Calculated properties

Q: What does PET-MAD-S 1.6 (machine-learned potential) give for ordered Ta0.4Nb0.6N (space group Cm) (remark: without LO-TO splitting)?
A: The highest phonon wavenumber at q = 0 (without LO–TO splitting) is 711 1/cm.

Task: estimate the rev-vdW-DF2 result for ordered W0.75Mo0.25STe (space group P3m1) (+2% biaxial strain in the (0001) plane) (remark: doubtful).
Answer: strain-induced change in total energy 10.11 meV per atom

Task: estimate the DFT-PBEsol result for ordered Mg0.5Zn0.5GeO3 (space group R3) (on the lattice of MgZnSn2O6).
Answer: mean distance to the closest neighbouring atom 1.973 angstrom and mean Ge-site bond distance (CN = 6) 1.983 angstrom

Q: What does PET-MAD-S 1.6 (machine-learned potential) give for ordered Na0.5Li0.5BF4 (space group Amm2) (remark: without LO-TO splitting)?
A: The highest phonon wavenumber at q = 0 (without LO–TO splitting) is 1084 1/cm.

Q: What does DFT (LDA) give for NbMo3S8 (space group Pmm2) (+2.4% biaxial strain in the (010) plane)?
A: The volume is 18 Å³/atom.

Task: estimate the DFT-PBEsol result for LiScZr2O6 (space group C2/m).
Answer: calculated VBM–CBM gap 3.4 eV

Q: What does CHGNet 0.3.0 (machine-learned potential) give for Cr6Cu2CN (space group Fm-3m)?
A: The volume is 11 Å³/atom.

Task: estimate the revPBE result for Mn6PbGeC2 (space group P4/mmm).
Answer: magnetization M 0.9 μB per atom

Task: estimate the DFT-r2SCAN result for Ga3AsP2O12 (space group C2) (-0.8% biaxial strain in the (001) plane).
Answer: calculated VBM–CBM gap 4.5 eV

Task: estimate the DFT-PBEsol result for tungsten trisulphide (space group Pm-3m) (-1.2% biaxial strain in the (111) plane).
Answer: calculated VBM–CBM gap 0.0 eV

Q: What does GW (G0W0@PBEsol) give for Bi2Te2Se (space group R3m) (+1.6% uniaxial strain along [1-100])?
A: The calculated VBM–CBM gap is 0.6 eV.
In the lab, unstrained Bi2Te2Se (tetradymite, rhombohedral, R-3m) shows a band gap of 0.26 eV (powder, 300 K, diffuse reflectance FT-IR).

Q: What does DFT-r2SCAN give for NaAgHgTe2 (space group P-4m2) (remark: doubtful: so small a gap may close between the k-points)?
A: The calculated VBM–CBM gap is 0.1 eV.

Task: estimate the rev-vdW-DF2 result for ordered W0.5Mo0.5Te2 (space group P-6m2).
Answer: B_0 40 GPa

Q: What does PBEsol+D3(BJ) give for fluorite-type magnesium difluoride (space group Fm-3m)?
A: The calculated VBM–CBM gap is 6.3 eV.
Measurements on MgF2 (P42/mnm) find an optical gap of 11.8 eV (single crystal, approximate one-photon absorption edge).

Q: What does DFT-PBE give for TbYAl4 (space group P6/mmm)?
A: The magnetization M is 1.0 μB per atom.

Task: estimate the DFT-PBE result for InGaAl2Sb4 (space group P-4m2).
Answer: unit cell dimension a 4.474 angstrom, lattice parameter c 12.64 angstrom, crystal density 4.761 g/cm3, mean distance to the closest neighbouring atom 2.722 angstrom, distance from gallium to the closest atom in its first coordination shell 2.711 angstrom and maximum distance from Ga to its first-shell neighbors 2.711 angstrom

Q: What does GW (G0W0@PBE) give for cubic BaZrO3 (space group Pm-3m) (+2% uniaxial strain along [111])?
A: The calculated minimum direct band gap is 4.765 eV.
Experimentally, unstrained BaZrO3 (cubic perovskite, Pm-3m) has a smallest direct gap of 4.86 eV (UV-visible transmittance).

Task: estimate the r2SCAN+D3(BJ) result for PbZn3Te4 (space group P3m1) (remark: doubtful: it includes the strain energy of another functional's geometry).
Answer: E_f -0.4 eV atom⁻¹

Q: What does DFT-PBEsol give for V3Te4 (space group C2/m)?
A: The volume is 21 Å³/atom.
In experiments on V3Te4 (C2/m), the volume is 22.29 Å³/atom (diffraction).

Q: What does GW (G0W0@PBE) give for HfPtS2Se2 (space group P2/m)?
A: The calculated minimum direct band gap is 1.381 eV.

Task: estimate the DFT-PBE result for KSrVO4 (space group Pnma) (+3% biaxial strain in the (100) plane, other dimensions held).
Answer: mean distance to the closest neighbouring atom 1.974 angstrom, distance from strontium to the closest atom in its first coordination shell 2.610 angstrom and maximum distance from Sr to its first-shell neighbors 2.800 angstrom

Q: What does DFT (LDA) give for GeBiSbTe4 (space group R3m) (remark: doubtful)?
A: The density of states within about 0.2 eV of the Fermi energy is 0.206 states/eV per atom.

Task: estimate the DFT-PBEsol result for MnTi2PbO6 (space group R3).
Answer: calculated VBM–CBM gap 1.2 eV

Q: What does DFT-r2SCAN give for face-centered cubic platinum?
A: The elastic constant C44 is 63.10 GPa, the Poisson's ratio ν_H in the Hill approximation is 0.405, the longitudinal wave speed c_L in a polycrystal is 4.048 km s⁻¹, the v_t (polycrystal) is 1.616 km s⁻¹ and the Debye temperature from elastic constants is 219.4 K.
In experiments on it, the C44 is 76.5 GPa (fcc), the Poisson's ratio is 0.38 (polycrystal, 295 K), the longitudinal speed of sound is 4080 m/s (fcc, 293 K), the transverse speed of sound is 1730 m/s (293 K) and the Debye temperature is 225 K (average value).